Simulation summary

BEEF-vdW run on CoZn2Al6 (P-62m, No. 189) finished: density of states N(E) averaged over approximately E_F ± 0.2 eV = 0.413 states/eV per atom
r2SCAN meta-GGA run on In2LuAlS6 (R3, No. 146) finished: hole eff. mass (directional harmonic avg.) = 0.957 m₀
r2SCAN meta-GGA run on LaPt3Zn2 (P6/mmm, No. 191) finished: ρ × λ parallel to the c axis = 8.773 10⁻¹⁶ Ω m²
r2SCAN meta-GGA run on Ta2CrCo (Fm-3m) finished: calculated density = 13.55 g/cm^3, average nearest-neighbor distance ⟨d_NN⟩ = 2.660 Å, a-axis length = 6.143 Å, average Co-site bond length (8 nearest neighbors) = 2.660 Å
r²SCAN0 run on Ca2HgP2 (I4/mmm, No. 139) finished: computed band gap = 1.39 eV
r2SCAN meta-GGA run on SrCaHgP2 (Cmc2_1, No. 36) finished: lowest Γ-point phonon frequency excluding acoustic modes (imaginary reported as negative) = 50.15 cm-1, directionally averaged lattice thermal conductivity κ_L at 300 K = 1.568 W m-1 K-1, average lattice thermal conductivity of the isotopically pure crystal at 300 K = 1.574 W m-1 K-1
rSCAN run on Ta2TiWC2 (P3m1, No. 156) finished: formation energy = -0.61 eV/atom
r2SCAN meta-GGA run on TiPdB (P-3m1) finished: basal-plane ρ_e-ph at 300 K = 5.493 uOhm cm, phonon-induced electrical resistivity in the c direction at 300 K = 57.66 uOhm cm, λ = 0.200, mean free path of electrons at 300 K = 14.51 nm
PET-OMat-S (machine-learned potential) run on BaNiO3 (barium nickelate) (Pm-3m, No. 221) finished: atomic volume = 13.2 Å³/atom [observed: BaNiO3 (P63mc): volume = 13.20 Å³/atom (diffraction)]
PET-MAD-S 1.6 (machine-learned potential) run on BeAl2Te3Se (P1, No. 1), +3% [100] uniaxial strain finished: atomic volume = 27.8 Å³/atom
DFT (PBEsol) run on TiPtCuAl (F-43m, No. 216) finished: bulk modulus B_0 = 180 GPa
HSE06 hybrid DFT run on Mo2Ru3Ni (P-6m2, No. 187), strained +6.75% in shear between [11-20] and [1-100] finished: magnetic moment = 0.19 μ_B/atom